{"formula": "zinc-blende MgSe", "sg": "F-43m", "case": "+3% biaxial strain in the (001) plane, other dimensions held", "expt.": "unstrained MgSe (rock salt, Fm-3m): refractive index = 2.44 (at 589 nm); unstrained MgSe (rock-salt, Fm-3m): electronic permittivity = 5.95", "xc": "LDA", "lowest optical phonon at the zone centre (negative if imaginary) [cm⁻¹]": 251.6, "mean electronic relative permittivity": 4.784, "long-wavelength refractive index (mean over directions)": 2.187, "birefringence (extraordinary less ordinary index)": -0.004}
{"formula": "As4Ga2In5Sb3", "sg": "R3m, no. 160", "xc": "PET-OMAD-S (machine-learned potential)", "formation energy [eV/atom]": -0.13}
{"formula": "AgGeSn", "sg": "F-43m, no. 216", "xc": "r2SCAN+rVV10", "density of states within about 0.2 eV of the Fermi level [states/eV per atom]": 0.523}
{"formula": "V3W5", "sg": "Im-3m", "case": "-0.75% biaxial strain in the (110) plane", "xc": "PET-OMat-S (machine-learned potential)", "energy relative to the unstrained cell [meV/atom]": 1.793, "mean in-plane stress, positive in tension [GPa]": -2.600}
{"formula": "As2Ga5P2Sb", "sg": "R3m, no. 160", "case": "+1% (10-10) biaxial strain", "xc": "r2SCAN", "lattice constant a [Å]": 4.005, "lattice constant c [Å]": 49.73, "density [g/cm³]": 4.882, "mean distance to the nearest neighbour [Å]": 2.428, "shortest distance from Ga to its first shell of neighbours [Å]": 2.365, "longest distance from Ga to its first shell of neighbours [Å]": 2.665}
{"formula": "2H-S2W", "case": "3 GPa", "expt.": "S2W (P63/mmc) at ambient pressure: volume = 17.68 Å³/atom (diffraction)", "xc": "rev-vdW-DF2", "volume [Å³/atom]": 17.1}
{"formula": "CHf3Zr", "sg": "Pm-3m, no. 221", "xc": "LDA", "remark": "doubtful", "density of states within about 0.2 eV of the Fermi level [states/eV per atom]": 1.151}
{"formula": "Sr4ZnO5", "sg": "I4/mmm", "xc": "r2SCAN", "lowest optical phonon at the zone centre (negative if imaginary) [cm⁻¹]": -238.2, "mean electronic relative permittivity": 3.842, "long-wavelength refractive index (mean over directions)": 1.960, "birefringence (extraordinary less ordinary index)": 0.009}
{"formula": "Ag2CdCl6Ge", "sg": "R3, no. 146", "xc": "MACE-MPA-0 (machine-learned potential)", "remark": "without LO-TO splitting", "highest zone-center phonon frequency [cm-1]": 244}
{"formula": "GeN2O8Sr", "sg": "C2/m, no. 12", "xc": "r2SCAN+D3(BJ)-ATM", "remark": "doubtful", "hole mass (harmonic mean over directions) [m_e]": 1.634}
{"formula": "Ba4Hf3O12Sn", "sg": "P4/mmm, no. 123", "xc": "HSE06", "calculated band gap [eV]": 4.42}
{"formula": "La2PdSi", "sg": "Amm2, no. 38", "case": "in the unit cell of La2CuSi", "xc": "HISS+SOC", "calculated band gap [eV]": 0.00}